First-principles data

crystal & space group & system & method & remark & result & experiment \\
\hline
tungsten titanium molybdenum sulfide W₂TiMoS₈ & Pmm2 & - & hybrid DFT (HSE06) & - & electronic density of states near the Fermi level (within about 0.4 eV) 0.159 states/eV per atom & - \\
Ba2SrRu3O9 & R-3m & at 1.5 GPa & DFT (r2SCAN) & - & electronic density of states near the Fermi level (within about 0.4 eV) 0.583 states/eV per atom & - \\
CIN & Pmmn & - & DFT (LDA) & doubtful & m_e* 0.90 mₑ & - \\
lutetium scandium indium nitride LuSc₂InN₄ & P2/m & - & MACE-MPA-0 (machine-learned potential) & - & min. optical phonon freq. at Γ (imag. as negative) 112.3 cm^-1 & - \\
cesium potassium yttrium bromide Cs₂KYBr₆ & Fm3̄m & under biaxial strain of +1.2% in the (001) plane & DFT-PBEsol & doubtful & orientationally averaged effective hole mass (harmonic average) 1.724 mₑ & - \\
strontium manganese arsenide SrMnAs₂ & I4/mmm & P = 1.5 GPa & hybrid DFT (HSE06) & - & calculated E_g 0.00 eV & - \\
scheelite-type LuVO₄ & - & under biaxial strain of -2.4% in the (110) plane & DFT (r2SCAN) & doubtful & orientationally averaged effective hole mass (harmonic average) 1.856 mₑ & - \\
LiTlO & Pmmn & - & DFT-PBEsol & - & heat of formation -1.21 eV/atom & - \\
Fe6IrAl & R-3m & - & DFT (r2SCAN) & - & crystal density 9.226 g/cm^3; average nearest-neighbor distance 2.510 Å; lattice parameter along the a axis 4.123 Å; c lattice constant 20.33 Å; mean distance d_avg of the 8 nearest atoms from the Al site 2.534 Å & - \\
SnSeS & P3m1 & - & r2SCAN+D3(BJ) & - & calculated E_g 0.83 eV & SnSeS (alloy, P-3m1): band gap 1.59 eV (nanostructure, diffuse reflectance) \\
ZrTi₂PdNi₃P₄ & Pm & under biaxial strain of +1.5% in the (001) plane & CHGNet 0.3.0 (machine-learned potential) & - & mean atomic volume 14.5 Å3/atom & - \\
intermetallic Ag₃Rh₃Ir₆Al₄ & Cm & P = 6 GPa & DFT (r2SCAN) & - & electronic density of states near the Fermi level (within about 0.4 eV) 0.788 states/eV per atom & - \\